{"formula": "Tc2WSc", "sg": "Fm-3m", "xc": "DFT (r2SCAN)", "incompressibility [GPa]": 231}
{"formula": "ZnK2Ge2O6", "sg": "C2221", "xc": "DFT (r2SCAN)", "incompressibility [GPa]": 49}
{"formula": "AlGa3O6", "sg": "R-3", "xc": "r²SCAN+rVV10", "electron effective mass m* [m₀]": 0.30}
{"formula": "Fe(CH6N4S)2(SCN)2", "sg": "P-1", "xc": "r²SCAN+rVV10", "crystal density [g/cm3]": 1.94, "energy relative to the most stable decomposition products [meV per atom]": 222, "cohesive energy per atom [eV/atom]": 4.06}
{"formula": "Hf4BC3", "sg": "Pm-3m", "case": "NM calculation", "xc": "DFT (r2SCAN)", "ΔH_f [eV/atom]": -0.92}
{"formula": "Gd2ZrO5", "sg": "Cmcm", "xc": "an estimate of Ce³⁺'s light (PBEsol ΔSCF and a learned potential's force constants, scaled to measurement)", "estimated E_em (Ce³⁺, 5d→4f) [eV]": 3.11}
{"formula": "PdPS", "sg": "P1", "case": "NM calculation", "xc": "HSE06+D3", "calculated band gap [eV]": 0.30, "expt.": "PdPS (Pbcn): optical gap = 1.38 eV (single crystal, 298 K, optical transmission)"}
{"formula": "Cu2CaP2", "sg": "I4/mmm", "case": "temperature: 1000, phases: crystal", "xc": "r²SCAN+rVV10", "mean atomic volume of the crystalline phase from first-principles MD at 1000 K [Å³/atom]": 16.36}
{"formula": "YO(NO3)", "sg": "Pcca", "xc": "r²SCAN+D4", "ΔH_f [eV/atom]": -1.88}
{"formula": "ZnAuLaP2", "sg": "Cm", "case": "(20-1)-oriented surface", "xc": "DFT (r2SCAN)", "surface formation energy [J m-2]": 0.48}
{"formula": "Ni3GeS", "sg": "Pmc21", "xc": "DFT (r2SCAN)", "total magnetic moment per atom [μ_B/atom]": 0.00}
{"formula": "AgCu18Sr17P18", "sg": "C2", "case": "(111)-oriented surface", "xc": "DFT (r2SCAN)", "surface formation energy [J m-2]": 0.93}
{"formula": "Hg5SeS4", "sg": "R3m", "xc": "r²SCAN+rVV10", "shear modulus [GPa]": 13, "E-modulus [GPa]": 36}
{"formula": "AlFeO3", "sg": "R-3", "case": "(0001)-oriented surface", "xc": "DFT (r2SCAN)", "ionization potential [eV]": 5.24}
{"formula": "ScCu16La7O32", "sg": "C2", "xc": "hybrid DFT (HSE06)", "calculated band gap [eV]": 2.09}
{"formula": "Al8Ca8O19", "sg": "Cm", "xc": "the study of doping limits (r²SCAN, against HSE06's band edges)", "n-type doping limit below the conduction band minimum [eV]": 0.90, "p-type Fermi level limit above E_v [eV]": 2.29}
{"formula": "Ca3SbN", "sg": "Pm-3m", "case": "temperature: 300, doping: 20", "xc": "DFT (r2SCAN)", "Fermi surface complexity factor at 300 K for an electron concentration of 10²⁰ cm⁻³": 2.0, "best-to-worst-axis S²σ ratio at 300 K, at the electron concentration that maximises the best-axis S²σ": 1.0, "Fermi surface complexity factor at 300 K for a hole concentration of 10²⁰ cm⁻³": 1.3, "p-type power factor anisotropy at 300 K (best-axis peak over worst-axis value at the same doping)": 1.0}
{"formula": "Ho2Rh3Ga", "sg": "R-3m", "xc": "DFT (r2SCAN)", "ΔH_f [eV/atom]": -0.95}
{"formula": "enargite-type Cu3PS4", "xc": "hybrid DFT (HSE06)", "calculated min. direct gap [eV]": 2.38}
{"formula": "cuspidine-type Ga2La4O9", "xc": "hybrid DFT (HSE06)", "min[E_CB2(k) − E_CB1(k)] for k near the CBM (HSE06, up to 5 eV) [eV]": 0.83}
{"formula": "Os2Ta", "sg": "I41/amd", "xc": "DFT (PBEsol)", "ΔH_f [eV/atom]": -0.18}
{"formula": "Al4RhCeSi2", "sg": "P4/mmm", "xc": "DFT (r2SCAN)", "ΔH_f [eV/atom]": -0.67}
{"formula": "Ga7CoSi8O28", "sg": "P1", "case": "(01-1)-oriented surface", "xc": "DFT (r2SCAN)", "remark": "may be polar", "surface formation energy [J m-2]": 1.57}
{"formula": "IrBiO4", "sg": "P21/c", "xc": "r²SCAN, harmonic", "frequency of the lowest-lying optic mode at the Brillouin-zone centre (r²SCAN, imaginary taken as negative) [cm^-1]": 58, "highest q = 0 phonon frequency from the analytic part of the r2SCAN dynamical matrix [cm^-1]": 674, "softest cell-doubling zone-boundary phonon in r2SCAN (imaginary frequencies given as negative) [cm^-1]": -8, "ω_max (r2SCAN) [cm^-1]": 676}
{"formula": "Pd24Co7Zr", "sg": "Pm-3m", "xc": "DFT (r2SCAN)", "remark": "the magnetic order is undecided", "total magnetic moment per atom [μ_B/atom]": 0.11}
{"formula": "Al17O21N3", "sg": "P1", "case": "substitutional mercury impurity at the aluminum site", "xc": "the study of a defect (r²SCAN, along one configuration coordinate)", "defect emission linewidth (FWHM) at T = 300 K [eV]": 0.77, "Huang–Rhys parameter S of the defect center": 15.8}
{"formula": "SnSrLi2O4", "sg": "I-42m", "xc": "DFT (r2SCAN)", "volume per atom [Å³/atom]": 12.7}
{"formula": "Ir3Co", "sg": "P63/mmc", "xc": "DFT (r2SCAN)", "incompressibility [GPa]": 322}
{"formula": "NiPdTe", "sg": "Pnma", "xc": "DFT (r2SCAN)", "total magnetic moment per atom [μ_B/atom]": 0.00}
{"formula": "Fe5Co6Ge", "sg": "Immm", "case": "(001) surface", "xc": "the study of adsorption in BEEF-vdW (on RPBE's structures)", "BEEF-vdW ensemble spread of the O* binding energy [eV]": 0.23}
{"formula": "CuPt3Y2", "sg": "R-3m", "case": "(10-17)-oriented surface", "xc": "DFT (r2SCAN)", "surface formation energy [J m-2]": 1.55}
{"formula": "SnZr15Y16O56", "sg": "R-3m", "xc": "DFT (r2SCAN)", "ΔH_f [eV/atom]": -3.73}